| formula | space group | system | functional | remark | result | expt. |
|---|---|---|---|---|---|---|
| Th2HgTe | Fm-3m | neutral Hg vacancy | r2SCAN+rVV10 | - | change in total cell magnetization due to one vacancy 0.00 μ_B | - |
| orthorhombic SbAsPCl13 | Cmc2_1, no. 36 | - | r2SCAN+rVV10 | - | formation energy from the elements -0.93 eV per atom | - |
| tetragonal Mo9VAs8 | P4/m, no. 83 | - | PBEsol | - | formation energy from the elements -0.36 eV per atom | - |
| orthorhombic Bi5La3O8I4Cl4 | Pmm2, no. 25 | - | r2SCAN+rVV10 | - | formation energy from the elements -2.06 eV per atom | - |
| Sr3Ga2SnGe3O14 | P321 | (02-21) surface | r2SCAN | - | surface energy 1.21 J/m² | - |
| HfSiO4 | I41/amd | interstitial Ag | the study of a defect (r2SCAN, against HSE06's band edges) | - | E_f(defect) at EF = (EV + EC)/2 for the most favorable chemical potentials 5.64 eV; formation energy of interstitial Ag at mid-gap, referenced to elemental Ag 5.64 eV | - |
| YZrAs2 | P63/mmc | - | r2SCAN | - | volume per atom 22.5 Å^3/atom | - |
| hexagonal Y3GeN2 | P6_3/mmc, no. 194 | - | r2SCAN | - | rigidity modulus 82 GPa; Young's modulus of elasticity 202 GPa | - |
| orthorhombic AuPt2Bi2Te4 | Pbca, no. 61 | - | HSE06 | - | calculated band gap Eg 0.00 eV | - |
| orthorhombic GaPdLa2 | Amm2, no. 38 | - | r2SCAN | - | formation energy from the elements -0.71 eV per atom | - |
| triclinic radium nitrate | P-1, no. 2 | - | r2SCAN+rVV10 | - | net spin moment 0.00 μ_B/atom | - |
| monoclinic CaHg3Cd3O7HCl | C2/m, no. 12 | - | G₀W₀@r2SCAN | - | calculated G₀W₀ quasiparticle band gap 2.60 eV | - |
| K2MoO3(SO4) | Cc | - | r2SCAN | - | self-trapping energy of the electron polaron 1.07 eV; depth of the electron polaron state below the conduction band minimum 2.33 eV; E_CBM − E_level for an electron self-trapped on molybdenum 2.33 eV | - |
| LaYO3 | C2 | (21-1) surface | r2SCAN | - | surface energy 0.86 J/m² | - |
| monoclinic PtBr2F2 | C2/c, no. 15 | - | rev-vdW-DF2 | - | net spin moment 0.00 μ_B/atom | - |
| Pd3S8 | R-3 | (6-2-45) surface | r2SCAN | perhaps lowered by a distortion | surface energy 0.40 J/m² | - |
| orthorhombic ordered TaAlGe0.5Si0.5 | Amm2, no. 38 | - | r2SCAN | - | rigidity modulus 100 GPa; Young's modulus of elasticity 249 GPa | - |
| SrBiNiTaO6 | Pc | - | HSE06 | - | largest atomic magnetic moment 1.73 μ_B; magnetization 0.00 T; E(lowest non-FM order) − E(FM) -4.2 meV per magnetic atom | - |
| monoclinic Ta3GdO9 | P2_1/m, no. 11 | - | r2SCAN | the magnetic order is undecided | largest atomic magnetic moment 6.89 μ_B; magnetization 0.00 T; E(lowest non-FM order) − E(FM) 0.0 meV per magnetic atom | - |
| tetragonal Pd2SrAs2 | I4/mmm, no. 139 | - | r2SCAN | - | crystal density 7.52 g cm⁻³; energy above the convex hull of competing phases 1 meV/atom; crystal binding energy relative to isolated atoms 3.99 eV per atom; DOS at EF 0.37 per eV per atom | - |
| NiAs-type BaO | P63/mmc | - | r2SCAN+rVV10 | - | calculated direct gap Eg^dir 2.91 eV | BaO (NaCl type, Fm-3m): smallest direct gap 3.98 eV (single crystal, 2 K, direct gap at X point) |
| cubic Sc2HgF6 | Fd-3m, no. 227 | - | r2SCAN+rVV10 | - | formation energy from the elements -3.74 eV per atom | - |
| (100) monoclinic LiBiO4H2 surface | C2/m, no. 12 | - | r2SCAN+D4 | - | surface energy 0.38 J/m² | - |
| trigonal Zr28Ti8In9Pb3C20Bi8As | P3m1, no. 156 | - | r2SCAN | - | calculated band gap Eg 0.00 eV | - |
| CuAlGe2P4 | I-4 | (100) surface, slab: large | the study of adsorption in HSE06 (starting from r2SCAN's structures) | at this coverage | H adsorption energy (HSE06) 0.25 eV | - |
| CdInAlSnN4 | I-4 | - | r2SCAN | - | crystal density 6.33 g cm⁻³; energy above the convex hull of competing phases 95 meV/atom; crystal binding energy relative to isolated atoms 4.03 eV per atom | - |
| cubic Ta2Hf7C4N5 | Fm-3m, no. 225 | V_N^{0}, N-rich | r2SCAN | - | E_f 1.76 eV | - |
| InBO3 | C2 | - | r2SCAN | - | volume per atom 10.2 Å^3/atom | InBO3 (R-3c): volume 10.36 Å³/atom (296 K, diffraction) |
| trigonal Al2Ga4Ir2Co3 | P-3m1, no. 164 | - | PBEsol | - | rigidity modulus 78 GPa; Young's modulus of elasticity 206 GPa | - |
| spinel Ti3MgLi2O8 | - | - | PBEsol | - | formation energy from the elements -2.90 eV per atom | - |
| orthorhombic InMgY3CaSe8 | Pmn2_1, no. 31 | - | r2SCAN+rVV10 | - | volume per atom 28.5 Å^3/atom | - |
| CaZn2N2 | P-3m1 | (01-11) surface | r2SCAN | - | r2SCAN energy change on adsorption of CH4 without dissociation -0.13 eV | - |